Formula, Space group, Case, Theory, Remark, Result, experiment
ScAlNb2O8, C222, -, optB88-vdW, doubtful, mh* (harmonic average over directions) 3.590 m_e, -
Sc4InN5, R-3m, -, PET-OMAD-S (machine-learned potential), -, G_VRH 129.4 GPa; polycrystalline Young's modulus (Hill) 318.6 GPa; elastic modulus C11 395.7 GPa; elastic modulus C12 106.0 GPa; elastic modulus C13 97.73 GPa; elastic modulus C33 378.8 GPa, -
SnSrFeBiO6, F-43m, -, DFT (PBEsol), not the ground state, atomic volume 13.3 Å³ per atom, -
Sr2PbTiO6 (strontium lead titanium oxide), P4/mmm, -, DFT (PBE), -, atomic volume 14.0 Å³ per atom, -
ordered Hf0.5Zr0.5SiO4, P-4m2, -, LAK, doubtful: it includes the strain energy of another functional's geometry, enthalpy of formation -3.15 eV atom⁻¹, -
SnSeO4, C2/c, -, DFT (PBEsol), -, "calculated direct gap Eg,dir 2.633 eV", -
TiSiC2, P3m1, -, DFT (PBE), -, enthalpy of formation -0.18 eV atom⁻¹, -
Si3H, -, "two-dimensional crystal, in-plane strain: -2%, biaxial", PET-MAD-S 1.6 (machine-learned potential), without LO-TO splitting, top zone-centre optical mode 2162 1/cm, -
GePbO2, P4mm, under 3 GPa pressure, PBE0@PBE, -, calculated energy band gap 1.93 eV, -
GeSi2N4, P2_1/m, (001) plane strained biaxially by -1%, SevenNet-0 (machine-learned potential), -, atomic volume 11.1 Å³ per atom, -
ordered Hf0.5Zr0.5WO4, P2/m, -, AM05, -, atomic volume 11.9 Å³ per atom, -
scandium orthoniobate, P-4m2, -, HSEsol, -, "calculated direct gap Eg,dir 3.428 eV", "ScNbO4 (P2/c): optical gap = 4.8 eV (from a fit with excitons, not a Tauc plot, at room temperature, by diffuse reflectance, on a powder)"
Li2V3SbO8, R-3m, -, PBE+U, -, maximum local spin moment 1.880 μ_B, -
intermetallic Ti4Cr2AlSn, R-3m, -, vdW-DF-C09, -, enthalpy of formation -0.16 eV atom⁻¹, -
NbVC (niobium vanadium carbide), P3m1, "+4.5% biaxial strain in (11-20), no Poisson relaxation", DFT (PBEsol), -, mean nearest-neighbour (NN) spacing 2.098 angstrom; shortest C–neighbor distance in the first coordination shell 2.051 angstrom; longest C–neighbour distance in the first coordination sphere 2.232 angstrom, -
SrRu2As2, I4/mmm, -2% uniaxial strain along [100], SevenNet-0 (machine-learned potential), without LO-TO splitting, top zone-centre optical mode 220 1/cm, -
Ca3P2As4Cl4, P3m1, in the unit cell of Pb3P2As4Cl4, DFT-LDA, doubtful, electronic DOS in a window of about ±0.4 eV centered on the Fermi energy 0.392 states/eV per atom, -
SrFeNS2, P4/mmm, -, DFT (PBE), -, density 4.295 g cm⁻³; mean nearest-neighbour (NN) spacing 2.301 angstrom; lattice constant a 4.888 angstrom; c 3.586 angstrom; average distance from the S site to its 2 nearest neighbors 2.444 angstrom, -
intermetallic Fe2Co3Pt3, P-4m2, -, PET-OMat-S (machine-learned potential), -, enthalpy of formation -0.14 eV atom⁻¹, -
MoSTe, -, "two-dimensional crystal, in-plane strain: +1%, biaxial", DFT (PBE), -, mean nearest-neighbour (NN) spacing 2.540 angstrom; separation of the outermost nuclei along the surface normal 3.353 angstrom; shortest Mo–neighbor distance in the first coordination shell 2.447 angstrom; longest Mo–neighbour distance in the first coordination sphere 2.726 angstrom, -
Pd2BiSb (palladium bismuth antimonide), P-6m2, -, PET-OMAD-S (machine-learned potential), -, atomic volume 21.1 Å³ per atom, -
rock-salt LiCl, Fm-3m, "+4.5% biaxial strain in the (110) plane, other dimensions held", DFT (PBEsol), -, CBM effective mass 0.46 m_e, -
ZnGeN2, R3m, at 15 GPa, PET-MAD-S 1.6 (machine-learned potential), -, lowest zone-center optical phonon frequency (negative if imaginary) 128.0 1/cm, -
full-Heusler Co2MnGa, -, -, PET-OMat-S (machine-learned potential), -, B0 198 GPa, -
intermetallic RhCo, P-6m2, (0001) plane strained biaxially by +1%, PET-OMat-S (machine-learned potential), -, atomic volume 12.9 Å³ per atom, -
CrBr2, P-1, -, PBE+D3(BJ), -, lattice constant a 3.568 angstrom; b 3.889 angstrom; c 6.196 angstrom; density 4.572 g cm⁻³; mean nearest-neighbour (NN) spacing 2.517 angstrom; shortest Cr–neighbor distance in the first coordination shell 2.517 angstrom, "CrBr2 (monoclinic, C2/m): density = 4.36 g/cm³"
6H-carborundum, -, (0001) plane strained biaxially by +0.5%, DFT (PBE), without LO-TO splitting, top zone-centre optical mode 914 1/cm, "unstrained SiC (3-layer polytype, F-43m): highest zone-centre phonon = 795 cm⁻¹ (Raman)"
Pb3Hf2TiO9 (lead hafnium titanium oxide), P4/mmm, under 4 GPa pressure, MACE-MPA-0 (machine-learned potential), -, atomic volume 13.5 Å³ per atom, -
YGaN2 (yttrium gallium nitride), P3m1, -, HSE06 hybrid DFT, -, "calculated direct gap Eg,dir 2.354 eV", -
NbWTe4 (niobium tungsten telluride), -, two-dimensional crystal, PET-OMAD-S (machine-learned potential), -, lowest zone-center optical phonon frequency (negative if imaginary) 69.51 1/cm, -
intermetallic Cu3Al5, Pm, "+2% strain along [100], no Poisson relaxation", DFT (PBE), -, electronic DOS in a window of about ±0.2 eV centered on the Fermi energy 0.315 states/eV per atom; axial stress under uniaxial loading (tensile positive) 3.115 GPa, -
tungsten(IV) telluride, -, two-dimensional crystal, HSE06@PBE, -, calculated energy band gap 1.74 eV, -